First-principles data

B11 TiAu (ε_biax = +3% in the (110) plane) was studied in DFT (r2SCAN), where its volume equals 17.5 Å³/atom. In experiments on unstrained TiAu (Pm-3m), the volume is 17.23 Å³/atom (diffraction).

TiMoS2Se2 (space group P3m1) was studied in GFN1-xTB (tight binding) (remark: doubtful: it relaxed to a cell whose proportions differ from the given one's by over 8%), where its volume equals 18.6 Å³/atom.

Zr2Al3 (space group Cmcm) was studied in DFT (r2SCAN), where its bulk modulus equals 113 GPa.

Within DFT (r2SCAN), SrAuO2 (space group C2/m) (uniaxial strain ε = -1% along [010]) is found to have an energy relative to the unstrained cell of 0.859 meV/atom and a uniaxial stress, positive in tension of -1.554 GPa.

Pb3Nb2TiO9 (space group P-3m1) was studied in MACE-MPA-0 (machine-learned potential), where its shear modulus (Hill average) equals 54.24 GPa, its Young's modulus (Hill average) equals 146.6 GPa, its elastic constant C11 equals 236.4 GPa, its elastic constant C12 equals 126.4 GPa, its elastic constant C13 equals 132.1 GPa and its elastic constant C33 equals 222.4 GPa.

V5W3Pd4 (space group Imm2) was studied in DFT (PBEsol) (remark: without LO-TO splitting), where its top optical phonon equals 300 cm-1.

Within DFT (r2SCAN), brownmillerite Sr2In2O5 is found to have a volume of 15.7 Å³/atom. Measurements on it find a volume of 15.46 Å³/atom (diffraction).

Within BLYP, Fe2S3 (space group P2_1/m) (remark: doubtful: the result may owe much to the strain of another method's geometry) is found to have a net moment of 0.08 μB/atom.